Formula	Symmetry	Method	Result	lab value
chalcopyrite lithium indium telluride	-	RPBE	lattice constant a 6.642 Å; c lattice constant 12.970 Å	a = 6.419, c = 12.486 Å (tetragonal)
erbium monosilicide	Cmcm	r²SCAN+D4	lattice constant a 4.209 Å; lattice constant b 10.375 Å; c lattice constant 3.787 Å	a = 4.19, b = 10.35, c = 3.78 Å (diffraction, on the paper's own axes)
dolomite calcium magnesium carbonate	-	PBE	lattice constant a 4.854 Å; c lattice constant 16.221 Å	a = 4.807, c = 16.003 Å (dolomite, natural crystal, Mg site 1% Ca)
K₂Ce(PO₄)₂	I4₁/amd	r2SCAN	lattice constant a 6.861 Å; c lattice constant 17.716 Å	a = 7.032, c = 16.68 Å (diffraction)
Tl₂Hg₃Te₄	C2/c	rVV10	lattice constant a 12.981 Å; lattice constant b 7.610 Å; c lattice constant 14.078 Å; β 118.16 deg	-
Zn₂In₂S₅	R3m	AM05	lattice constant a 3.866 Å; c lattice constant 45.582 Å	a = 3.85, c = 46.27 Å (IIIa, 300 K)
ScCu₂	I4/mmm	r²SCAN+rVV10	lattice constant a 3.254 Å; c lattice constant 8.303 Å	-
rock-salt lanthanum nitride	-	PBEsol	lattice constant a 5.251 Å	a = 5.3 Å (NaCl type)
MnV2O4	Fd-3m	optB86b-vdW	lattice constant a 8.405 Å	a = 8.522 Å (cubic spinel, 298 K)
K2Mo2O7	P-1	r2SCAN	lattice constant a 6.979 Å; lattice constant b 7.244 Å; c lattice constant 7.560 Å; unit cell angle ∠(b, c) 82.08 deg; β 68.34 deg; γ 85.66 deg	-
Ba₃P₃O₁₀Cl	Pca2₁	rVV10	lattice constant a 14.301 Å; lattice constant b 5.615 Å; c lattice constant 14.261 Å	a = 14.277, b = 5.597, c = 14.159 Å (293 K, diffraction, on the paper's own axes)
tetraberyllium boride	P4/nmm	BEEF-vdW	lattice constant a 3.342 Å; c lattice constant 7.022 Å	a = 3.38, c = 7.06 Å (295 K)
MnGa₄	Im3̄m	BLYP	lattice constant a 5.717 Å	a = 5.596 Å (cubic PtHg4 type, 300 K, powder X-ray diffraction)
rock-salt lanthanum monosulfide	-	r2SCAN	lattice constant a 5.895 Å	a = 5.86 Å (NaCl type)
aluminate sodalite Ca₄Al₆WO₁₆	I4̄3m	optB88-vdW	lattice constant a 9.393 Å	a = 9.29 Å (diffraction)
Y2Mo4O15	P21/c	BEEF-vdW	lattice constant a 7.107 Å; lattice constant b 9.677 Å; c lattice constant 10.718 Å; β 104.81 deg	a = 6.811, b = 9.583, c = 10.512 Å (monoclinic, single crystal, 293 K, single-crystal X-ray diffraction, on the paper's own axes)
filled skutterudite CeOs₄P₁₂	-	r²SCAN+rVV10	lattice constant a 8.074 Å	a = 8.075 Å (skutterudite)
tarapacaite (potassium chromate)	-	vdW-DF2	lattice constant a 7.731 Å; lattice constant b 6.015 Å; c lattice constant 10.515 Å	a = 7.663, b = 5.922, c = 10.388 Å (diffraction, on the paper's own axes)
EuZnGeS₄	Fddd	r²SCAN+D4	lattice constant a 12.144 Å; lattice constant b 20.317 Å; c lattice constant 20.364 Å	a = 12.234, b = 20.398, c = 20.682 Å (296 K, diffraction, on the paper's own axes)
scheelite calcium tungstate	-	optB88-vdW	lattice constant a 5.255 Å; c lattice constant 11.378 Å	a = 5.25, c = 11.39 Å (scheelite)
L21 Ni₂MnGa	-	r2SCAN	lattice constant a 5.769 Å	a = 5.825 Å (L2_1, 298 K)
CaC2	I4/mmm	optB88-vdW	lattice constant a 3.849 Å; c lattice constant 6.370 Å	a = 3.88, c = 6.37 Å (CaC2 I, tI6)
KIn(TeO₃)₂	Pnma	PBE	lattice constant a 13.578 Å; lattice constant b 5.905 Å; c lattice constant 8.692 Å	a = 13.304, b = 5.834, c = 8.251 Å (298 K, diffraction, on the paper's own axes)
C15 HfV2	Fd-3m	PBE	lattice constant a 7.318 Å	a = 7.4 Å (C15 Laves, 298 K)